DFT results

r2SCAN gives Sc6FeAs2 (P-62m) a volume per atom of 20.0 Å³ per atom.
r2SCAN predicts that monoclinic ordered Sc0.25In0.75N (Cm) has a volume per atom of 15.3 Å³ per atom.
r2SCAN predicts that trigonal La2Pt6Al (P-3m1) has a volume per atom of 19.0 Å³ per atom.
r2SCAN gives orthorhombic YNi4Si (Cmmm) a volume per atom of 13.3 Å³ per atom.
r2SCAN predicts that orthorhombic NbW2MoB4 (Amm2) has a volume per atom of 10.6 Å³ per atom.
r2SCAN gives monoclinic Lu2Te4O11 (C2/c) a volume per atom of 14.1 Å³ per atom. When it is measured, the volume is 13.98 Å³/atom (293 K, diffraction).
r2SCAN+rVV10 gives skutterudite RhSb3 a volume per atom of 25.0 Å³ per atom. In experiments on it, the volume is 24.59 Å³/atom (diffraction).
r2SCAN+rVV10 gives Y5Ir2Te2 (Cmce) a volume per atom of 25.8 Å³ per atom.
HSE06 predicts that orthorhombic NaAl5Ti2O12 (Pbam) has a volume per atom of 10.1 Å³ per atom. In the lab, it shows a volume of 10.28 Å³/atom (diffraction).
r2SCAN gives orthorhombic ordered CdTe0.75Se0.25 (Pmm2) a volume per atom of 33.5 Å³ per atom.
r2SCAN+rVV10 predicts that orthorhombic V3GeC (Cmcm) has a volume per atom of 11.8 Å³ per atom.
r2SCAN+rVV10 gives monoclinic YTa3N6 (P21/m) a volume per atom of 11.3 Å³ per atom.
HSE06 gives hexagonal AgScO2 (P63/mmc) a volume per atom of 13.8 Å³ per atom.
r2SCAN+rVV10 predicts that monoclinic In3GaSnSb2Te (Cm) has a volume per atom of 33.6 Å³ per atom.
r2SCAN+rVV10 gives monoclinic Sc2Ge2O7 (P21/c) a volume per atom of 12.2 Å³ per atom.
r2SCAN predicts that tetragonal Ag2MgGeTe4 (I-4) has a volume per atom of 31.9 Å³ per atom.
r2SCAN predicts that ScNi3B2 (Imma) has a volume per atom of 10.2 Å³ per atom.
PBEsol gives MgRu2Sb (Fm-3m) a volume per atom of 15.1 Å³ per atom.
r2SCAN predicts that orthorhombic PbZrF6 (Cmme) has a volume per atom of 14.1 Å³ per atom.
r2SCAN+rVV10 gives monoclinic CrP2O7 (P21) a volume per atom of 12.1 Å³ per atom.
r2SCAN gives tetragonal K2CuTaO4 (P4/mmm) a volume per atom of 15.1 Å³ per atom.
r2SCAN gives monoclinic GdSb2O4I (P21/c) a volume per atom of 19.1 Å³ per atom.
PBEsol gives tetragonal Ti2VIn (P4/mmm) a volume per atom of 16.6 Å³ per atom.
r2SCAN gives Pt2AuH2 (I4/mmm) a volume per atom of 11.1 Å³ per atom.